Formula, Symmetry, System, Theory, Remark, K_0 [GPa], measured
Lu₃NiGa₂Zn₃, "P-62m, no. 189", -, PET-OMat-S (machine-learned potential), -, 80, -
rock-salt GaN, "Fm-3m, no. 225", -, HSEsol+SOC, -, 265, "bulk modulus = 208 GPa (rock salt, high-pressure phase, bulk sample, high-pressure X-ray diffraction)"
Pt₃Au₂Ga₂, "R-3m, no. 166", -, PBEsol, -, 171, -
Cd₄ZnSeTe₄, "I-4m2, no. 119", -, Stillinger-Weber (force field), -, 47, -
YbRuO₃, "Pnma, no. 62", -, MACE-MPA-0 (machine-learned potential), -, 196, -
MnAu2Al, Pmmm, -, MACE-MPA-0 (machine-learned potential), doubtful: it relaxed to a cell whose proportions differ from the given one's by over 8%, 125, -
Ni₂Ag₃, "I4/mmm, no. 139", -, r²SCAN, -, 127, -
Bi₄P₂Se₃, "P-3m1, no. 164", -, MACE-MPA-0+D3(BJ) (machine-learned potential), -, 45, -
PtCu₅Al₄, "P3m1, no. 156", -, EAM (force field), -, 88, -
Ca₂In, "P-62m, no. 189", -, HSE06, -, 29, -
NiZn₂Cu₅, "Pmmm, no. 47", -, PET-OMat-S (machine-learned potential), -, 135, -
MgPd₂Ag, "P4/mmm, no. 123", -, MACE-MPA-0 (machine-learned potential), -, 108, -
ordered ZnS₀.₂₅Se₀.₇₅, "Pmm2, no. 25", -, MACE-MPA-0 (machine-learned potential), -, 60, -
Ga3Al3N4As2, P3m1, -, MACE-MPA-0 (machine-learned potential), -, 116, -
PdNi6In3Sn2, P-3m1, -, SevenNet-l3i5 (machine-learned potential), -, 122, -
Rh₂Au, "P-3m1, no. 164", -, r²SCAN, -, 222, -
Sr2Pd2Ag, P4/mbm, -, PET-OMAD-S (machine-learned potential), -, 54, -
RbIrS2, P-3m1, -, HISS, -, 83, -
Zr₂CrMnCo₂, "Cmcm, no. 63", -, PET-OMat-S (machine-learned potential), -, 146, -
In₄AlP₄Sb, "Imm2, no. 44", -, r²SCAN, -, 67, -
Ta₄Nb₃, "P6/mmm, no. 191", -, PBEsol, -, 194, -
Sc4SnSe3, Cmmm, on the lattice of Sc4GeSe3, r²SCAN, -, 96, -
MoSi₇C₈, "P3m1, no. 156", -, PET-OMat-S (machine-learned potential), -, 209, -
HfTa₂Si₂C₅, "R3m, no. 160", -, PET-OMAD-S (machine-learned potential), -, 192, -
IrAgCu₂Co₄, "P3m1, no. 156", -, MACE-MPA-0 (machine-learned potential), -, 145, -
AlB2-type CrB2, P6/mmm, -, MACE-MPA-0 (machine-learned potential), -, 249, bulk modulus = 228 GPa
Zr2AlO, P63/mmc, on the lattice of Ti2AlO, MACE-MPA-0 (machine-learned potential), -, 296, -
Fe4Co2PdNi, Amm2, -, EAM (force field), doubtful: it relaxed to a cell whose proportions differ from the given one's by over 8%, 173, -
Sr₂RhZnN, "P4/mmm, no. 123", -, MACE-MPA-0 (machine-learned potential), -, 47, -
Pd5Sn, Pmmn, on the lattice of Pd5Al, PBEsol, -, 260, -
Nb₆Pt₇, "R-3m, no. 166", -, PET-OMat-S (machine-learned potential), -, 217, -
CdO, "Fm-3m, no. 225", at the lattice parameters of CaO, PET-OMat-S (machine-learned potential), -, 107, "unstrained CdO (halite, Fm-3m): bulk modulus = 148 GPa (static compression)"